Simulation summary

CrWNb2N2 in P4mm by GGA-PBEsol => volume 11.6 Å³/atom
ordered SnSe0.4Te0.6 in R-3m, [0001] axis strained uniaxially by +1.2% by PET-MAD-S 1.6 (machine-learned potential) => volume 30.5 Å³/atom
wurtzite indium monoantimonide, under biaxial strain of -2% in the (0001) plane by r²SCAN => volume 34.2 Å³/atom [expt.: unstrained InSb (F-43m): volume 33.98 Å³/atom (diffraction)]
Co2Cu3 in R-3m by EAM (force field) => volume 11.6 Å³/atom
ordered SnZnSe1.5Te0.5 in P4/mmm by SevenNet-0 (machine-learned potential) => volume 24.7 Å³/atom
marcasite-type osmium diantimonide, [100] axis strained uniaxially by -1% by PET-OMat-S (machine-learned potential) => volume 22.1 Å³/atom [expt.: unstrained OsSb2 (Pnnm): volume 21.26 Å³/atom (diffraction)]
Zn2SSe in P-4m2, +1% biaxial strain in the (001) plane by LAK => volume 22.1 Å³/atom
Ta2HfC3 in Cmmm by PET-MAD-S 1.6 (machine-learned potential) => volume 11.5 Å³/atom
V3HfO8 in Pmm2 by CHGNet 0.3.0 (machine-learned potential) => volume 12.7 Å³/atom
ordered CdS0.4Se0.2Te0.4 in R3m, [0001] axis strained uniaxially by -1.5% by PET-MAD-S 1.6 (machine-learned potential) => volume 29.6 Å³/atom
ordered CuTa0.5Nb0.5O3 in R3, P = 6 GPa by GGA-PBEsol => volume 10.6 Å³/atom
ordered In0.5Al0.5AsN2 in P3m1 by PET-OMAD-S (machine-learned potential) => volume 13.5 Å³/atom
ordered Mg2AsBr0.5Cl0.5 in P2/m by GGA-PBE (remark: doubtful: the cell's symmetry or starting geometry may have kept it from a lower structure) => volume 22.7 Å³/atom
Hg3Mg3As2P in P-6 by PET-OMat-S (machine-learned potential) => volume 21.8 Å³/atom
VCsS2O6 in Cc by PBE+U => volume 17.6 Å³/atom
ordered Mg0.5Zn0.5O in P-4m2 by GGA-PBE => volume 12.2 Å³/atom
ordered Hg0.5Mg0.5Se0.5Te0.5 in R3m by GGA-PBEsol => volume 24.4 Å³/atom
wurtzite gallium monophosphide, under biaxial strain of -1.5% in the (0001) plane by GFN1-xTB (tight binding) => volume 22.0 Å³/atom [expt.: unstrained GaP (F-43m): volume 20.24 Å³/atom (diffraction)]
Fe5Rh4Ir in P4/m by GGA-PBE => volume 13.6 Å³/atom
TaMnFe in Amm2, -1% uniaxial strain along [100] by GGA-PBEsol => volume 12.4 Å³/atom
B1 tantalum(IV) carbide, [001] axis strained uniaxially by +3% by PET-MAD-S 1.6 (machine-learned potential) => volume 11.4 Å³/atom [expt.: unstrained TaC (Fm-3m): volume 11.04 Å³/atom (diffraction)]
hcp lanthanum metal, initial structure: hcp by rSCAN => volume 38.0 Å³/atom [expt.: La (Fm-3m): volume 37.13 Å³/atom (diffraction)]
CuAu-ordered GaP0.5As0.5 in P-4m2 by GFN1-xTB (tight binding) => volume 23.2 Å³/atom
ordered AlAs0.5Sb0.5 in P-4m2, [100] axis strained uniaxially by -3% by SevenNet-l3i5 (machine-learned potential) => volume 26.9 Å³/atom